Simulation summary

| Crystal | Symmetry | System | Method | Result | expt. |
|---|---|---|---|---|---|
| Li3NO4 | Pmn21 | - | r²SCAN | shear elastic modulus 44.5 GPa; Young modulus 113 GPa | - |
| LiNZn | F-43m | - | r²SCAN+rVV10 | theoretical min. direct gap 1.06 eV | band gap = 1.98 eV (photoacoustic spectroscopy) |
| KLiMo4Nd2O16 | C2/c | - | r²SCAN+rVV10 | bulk modulus K 57 GPa | - |
| B2Ca2O7Si | P21 | - | HSE | volume 10.1 Å³/atom | B2Ca2O7Si (P-421m): volume = 10.19 Å³/atom (diffraction) |
| infinite-layer SrFeO2 | P4/mmm | - | r²SCAN linear response, Monte Carlo | linear-response Néel temperature T_N 439 K | Néel temperature = 473 K (by neutron diffraction and Mössbauer spectroscopy, on a powder) |
| B2C4Lu | Cmmm | - | r²SCAN | volume 9.7 Å³/atom | - |
| CuMg4Ni2O8 | P-1 | - | r²SCAN+U | E_form -2.05 eV per atom | - |
| Cl6HgZn2 | P1 | - | r²SCAN+rVV10 | magnetic moment 0.00 μB/atom | - |
| Gd(OH)2Cl | P21/m | - | r²SCAN+rVV10 | volume 11.8 Å³/atom | volume = 12.16 Å³/atom (293 K, diffraction) |
| CeRhSi | Pnma | - | r²SCAN | largest atom-resolved magnetic moment 0.75 Bohr magnetons | - |
| ClTe2 | C2/m | - | diffusion Monte Carlo on cohesion (with LDA's fixed nodes, against r²SCAN+rVV10) | DMC correction to the cohesive energy -0.22 eV per atom | - |
| CrO6RuSr2 | Pmma | - | r²SCAN linear response | width of the magnon spectrum calculated by linear response 147 meV; Curie-Weiss temperature from linear response -618 K; spin-wave velocity v_sw from linear-response theory 41.9 km/s | - |
| MnO4Tc | I41md | - | r²SCAN | largest atom-resolved magnetic moment 2.47 Bohr magnetons; J_s 0.00 T; modulus of the electron spin polarization P(E_F) 0.0 %; FM stabilisation energy against the most favourable competing order -104 meV per magnetic atom | - |
| BaThO3 | Imma | - | DD-r²SCANH with spin-orbit coupling | difference between the lowest direct and fundamental band gaps (E_dir − E_g) in DD-r2SCANH 0.00 eV | - |
| CrO6Sr2Tc | I4/m | double counting: following, kelvin: 600 | PBEsol+DMFT at 600 K | magnetic-ion share of the DMFT DOS at the gap edge where that share is smaller (0 if gapless or if a wide band sets the gap) 0.0 % | - |
| N2NbNd | Fd-3m | - | GGA-PBE | bulk modulus K 214 GPa | - |
| Na2S4SiSn | I-42m | - | HSE | theoretical energy gap 2.72 eV | - |
| BaO7Te2 | P2/c | - | r²SCAN | magnetic moment 0.00 μB/atom | - |
| CsInO2 | R-3m | - | r²SCAN | high-frequency dielectric constant ε_∞ (r2SCAN) 4.20 | - |
| Cr4CN2Cl2 | P-3m1 | - | r²SCAN+rVV10 | largest atom-resolved magnetic moment 2.35 Bohr magnetons; J_s 0.00 T; FM stabilisation energy against the most favourable competing order -228 meV per magnetic atom | - |
| CaAl2Si2-type BaMg2As2 | P-3m1 | - | r²SCAN | bulk modulus K 49 GPa | - |
| Mg2Cd2SeS3 | Pmc21 | - | HSE | theoretical energy gap 2.54 eV | - |
| Co4Fe3Ge | Im-3m | - | GGA-PBE | volume 11.7 Å³/atom | - |
| Ba2NbNiO6 | Fm-3m | - | r²SCAN+U | ρ 6.63 g/cm³; formation energy ΔE_cp relative to the most competing phases 66 meV/atom; DOS(E_F) 0.15 per eV per atom | - |
| NiO4Te | I41md | - | r²SCAN+U | ρ 6.33 g/cm³; formation energy ΔE_cp relative to the most competing phases 35 meV/atom | - |
| O5Ti4 | I4/m | - | r²SCAN | magnetic moment 0.00 μB/atom | - |
| Cs2SrCaBi2 | P-4m2 | - | GGA-PBE | magnetic moment 0.00 μB/atom | - |
| I4Mo3S | C2/m | - | r²SCAN | ρ 4.87 g/cm³; atomisation energy per atom 3.65 eV per atom | - |
| LiF·2H2O | I-42d | - | evGW0 | theoretical energy gap 11.37 eV | - |
| Ba2Cl2O5Si2 | R32 | - | optB86b-vdW | magnetic moment 0.00 μB/atom | - |
| AgGaS4Zn2 | Pmn21 | - | HSEsol | volume 20.1 Å³/atom | - |
| Pb2Sn3Te5 | R-3m | - | r²SCAN | ρ 7.00 g/cm³; formation energy ΔE_cp relative to the most competing phases 6 meV/atom; atomisation energy per atom 3.03 eV per atom | - |